RbBrI₆ in #166 was studied in r2SCAN, where its electron effective mass m* equals 0.24 m0.
Cr₃Sn in #223 was studied in MACE-MPA-0 (machine-learned potential), where its longitudinal sound velocity vl (polycrystalline) equals 5.069 km/s, its polycrystalline transverse sound velocity equals 2.051 km/s and its θD^el equals 288.4 K.
Within PBEsol, TaCuGa₂ in #123 is found to have a θD^el of 371.5 K.
Within HISS, FePtNi₁₄ in #38 (-1.5% (100) biaxial strain) is found to have a theoretical bandgap of 0.00 eV.
C₂F₄ (tetrafluoroethene) in #14 was studied in PBEsol+D3, where its theoretical bandgap equals 4.78 eV.
PbGe₃ in #115 (-0.5% (110) biaxial strain) was studied in r2SCAN, where its density of electronic states g(E) within roughly 0.2 eV on either side of the Fermi level equals 0.076 states/eV per atom, its strain energy Es equals 0.493 meV/atom and its direction-averaged in-plane stress σip (positive for tension) equals -0.461 GPa.
Within PBEsol, HfTa4W5 in P4/mmm is found to have a volume per atom of 16.8 A^3/atom.
NpRu₂Si₂ in #139 was studied in r2SCAN, where its volume per atom equals 16.8 A^3/atom. In the lab, NpRu2Si2 (I4/mmm) shows a volume of 16.33 Å³/atom (diffraction).
Within MS0, Pd₅ZnBi in #123 is found to have a theoretical bandgap of 0.00 eV.
Ni₈SbP₂ in #12 was studied in PBEsol, where its volume per atom equals 11.7 A^3/atom.
Hf2RePt in P4/mmm was studied in optB88-vdW (remark: doubtful: differences from other cells or methods may come from unequal k-meshes, smearings or other settings), where its Voigt–Reuss–Hill shear modulus equals 77.38 GPa, its Hill-averaged Young's modulus equals 205.2 GPa, its elastic constant C11 equals 318.8 GPa, its elastic constant C12 equals 140.4 GPa, its elastic constant C13 equals 141.2 GPa and its elastic constant C33 equals 287.1 GPa.
Within evGW0@r²SCAN, KPbBr₃ (potassium lead tribromide) in #167 is found to have a theoretical bandgap of 3.94 eV.
Within HSE06, Ti₃Pt₄Bi₄ in #121 ((100) in-plane biaxial strain of +2%, no out-of-plane cell relaxation) is found to have an average nearest-neighbour interatomic distance of 2.695 angstrom, a minimum first-shell coordination distance d_min of Pt of 2.631 angstrom and a distance from Pt to its farthest first-shell neighbor of 2.816 angstrom.
Within TM, Zn5CuSiO8 in Immm is found to have a net magnetic moment μ of 0.07 μB per atom.
Within r²SCAN-L, Na₄Si₃Ge in #25 (-0.5% (010) biaxial strain) is found to have a density of electronic states g(E) within roughly 0.2 eV on either side of the Fermi level of 0.269 states/eV per atom.
C₂₂H₁₅Br₂O₆P in #1 was studied in HSE06+D3(BJ) (remark: doubtful: it includes the strain energy of another functional's geometry), where its heat of formation equals -0.28 eV atom⁻¹.
SnCd2ZnSe4 in P1 was studied in SCAN, where its electron effective mass m* equals 0.52 m0.
Within MACE-MPA-0+D3(BJ) (machine-learned potential), SnGeBi₄Te₈ in #8 (+3% axial strain along [010] at fixed cross-section) is found to have a strain energy Es of 5.714 meV/atom and a uniaxial stress (+ tensile, − compressive) of 1.812 GPa.
Sc₃SiSe₂ in #12 (C2/m site ordering) was studied in MACE-MPA-0 (machine-learned potential), where its volume per atom equals 20.6 A^3/atom.
Ta₆W₅Mo in #71 was studied in MACE-MPA-0 (machine-learned potential), where its Voigt–Reuss–Hill shear modulus equals 91.76 GPa, its Hill-averaged Young's modulus equals 249.1 GPa, its Voigt-Reuss-Hill Poisson ratio ν_VRH equals 0.357, its longitudinal sound velocity vl (polycrystalline) equals 4.924 km/s, its polycrystalline transverse sound velocity equals 2.320 km/s and its θD^el equals 302.0 K.
Within vdW-DF-cx, Sc₂Si₂O₇ (scandium pyrosilicate) in #14 (remark: doubtful: it includes the strain energy of another functional's geometry) is found to have a heat of formation of -3.31 eV atom⁻¹.
TiAgCuAl in #216 was studied in PET-OMat-S (machine-learned potential), where its frequency of the lowest Γ-point optical mode (negative values denote imaginary frequencies) equals 119.4 cm-1.
Within HSE06, MgPb₃S₄ in #12 ((001) in-plane biaxial strain of +2%, no out-of-plane cell relaxation) is found to have a theoretical minimum vertical band gap of 1.973 eV, a harmonic mean of the directional hole effective masses of 0.264 m0, a strain energy Es of 6.901 meV/atom and a direction-averaged in-plane stress σip (positive for tension) of 2.203 GPa.
Within PET-OMat-S (machine-learned potential), LaCu₂Ga₂ in #129 is found to have a volume per atom of 18.6 A^3/atom.